First-principles data

* ilmenite-type manganese(II) titanate, +2% uniaxial strain parallel to [0001]: PBEsol atomic volume 11 Å³/atom [measured: unstrained MnTiO3 (R-3): volume 10.89 Å³/atom (diffraction)]